Calculations on quadruple perovskite LaCu3Cr4O12 with r2SCAN+U yield a maximum local spin magnetic moment μ_spin within a sphere of 2.22 μ_B and an energy difference E_non-AM − EAM between the most stable non-altermagnetic and altermagnetic orders of -41 meV per magnetic atom. Measurements on it find an ordered moment of 1.6 μB (for Cr, 5 K, neutron powder diffraction).
Calculations on ordered Hf0.25Ti0.75Mn2 (space group P3m1) with r²SCAN yield a maximum local spin magnetic moment μ_spin within a sphere of 2.98 μ_B.
With r²SCAN, we obtain for ZrFe2Si2 (space group I4/mmm) a maximum local spin magnetic moment μ_spin within a sphere of 2.56 μ_B.
Calculations on YCoPd2Ga4 (space group R-3m) with r²SCAN yield a maximum local spin magnetic moment μ_spin within a sphere of 1.50 μ_B.
With r²SCAN, we obtain for W2Cr3Mn (space group R-3m) a maximum local spin magnetic moment μ_spin within a sphere of 2.53 μ_B.
Calculations on leningradite (PbCu3V2O8Cl2) with r2SCAN+U yield a maximum local spin magnetic moment μ_spin within a sphere of 0.72 μ_B and an energy difference E_non-AM − EAM between the most stable non-altermagnetic and altermagnetic orders of -0.3 meV per magnetic atom.
With r²SCAN, we obtain for WFe5Al2 (space group I4/mmm) a maximum local spin magnetic moment μ_spin within a sphere of 2.86 μ_B.
With r2SCAN+rVV10, we obtain for BaMnGeS4 (space group Fdd2) a maximum local spin magnetic moment μ_spin within a sphere of 4.17 μ_B, a mean spin splitting ⟨ΔEs⟩ of the filled bands (topmost 1 eV) of 0.004 eV, an average spin splitting within 1 eV above the conduction band minimum of 0.009 eV and an energy difference E_non-AM − EAM between the most stable non-altermagnetic and altermagnetic orders of 1.2 meV per magnetic atom.
With r²SCAN, we obtain for CoNi5As (space group P4/mmm) a maximum local spin magnetic moment μ_spin within a sphere of 2.19 μ_B.
With r²SCAN, we obtain for Mg6FeGa2 (space group P-62m) a maximum local spin magnetic moment μ_spin within a sphere of 2.84 μ_B.
With r2SCAN+U, we obtain for Ba3NiRuSbO9 (space group P-3m1) a maximum local spin magnetic moment μ_spin within a sphere of 1.73 μ_B.
With r²SCAN, we obtain for Zr2CoRh (space group Pmn21) a maximum local spin magnetic moment μ_spin within a sphere of 0.99 μ_B, a mean spin splitting ⟨ΔEs⟩ of the filled bands (topmost 1 eV) of 0.051 eV, an average spin splitting within 1 eV above the conduction band minimum of 0.048 eV and an energy difference E_non-AM − EAM between the most stable non-altermagnetic and altermagnetic orders of 2.0 meV per magnetic atom.
With r²SCAN, we obtain for MnPd9Bi2 (space group P4/mmm) a maximum local spin magnetic moment μ_spin within a sphere of 4.27 μ_B.
With r2SCAN+rVV10, we obtain for Cs2NbNiS4 (space group Fddd) a maximum local spin magnetic moment μ_spin within a sphere of 0.82 μ_B.
Calculations on VIr (space group Cmmm) with r²SCAN yield a maximum local spin magnetic moment μ_spin within a sphere of 0.57 μ_B.
Calculations on 1T-NbTe2 (space group P-3m1) with r2SCAN+rVV10 yield a maximum local spin magnetic moment μ_spin within a sphere of 0.21 μ_B.
With r²SCAN, we obtain for pyrochlore Gd2Hf2O7 a maximum local spin magnetic moment μ_spin within a sphere of 6.86 μ_B, a mean spin splitting ⟨ΔEs⟩ of the filled bands (topmost 1 eV) of 0.024 eV and an average spin splitting within 1 eV above the conduction band minimum of 0.013 eV.
Calculations on Y2Cr2Ge2C (space group C2/m) with r²SCAN yield a maximum local spin magnetic moment μ_spin within a sphere of 2.09 μ_B.
With r²SCAN, we obtain for NaCrHfS4 (space group P2/m) a maximum local spin magnetic moment μ_spin within a sphere of 2.77 μ_B.
With r²SCAN, we obtain for La2CoNi3 (space group R-3m) a maximum local spin magnetic moment μ_spin within a sphere of 1.27 μ_B.
Calculations on Sc4PdZn (space group P4/mmm) with r²SCAN yield a maximum local spin magnetic moment μ_spin within a sphere of 0.37 μ_B.
Calculations on CePdZn (space group P-62m) with r²SCAN yield a maximum local spin magnetic moment μ_spin within a sphere of 0.95 μ_B.
With r²SCAN, we obtain for Ra2CaAmO6 (space group P21/c) a maximum local spin magnetic moment μ_spin within a sphere of 3.19 μ_B and an energy difference E_non-AM − EAM between the most stable non-altermagnetic and altermagnetic orders of -5.7 meV per magnetic atom.
Calculations on Ti3O5 (space group P1) with r2SCAN+U yield a maximum local spin magnetic moment μ_spin within a sphere of 0.65 μ_B.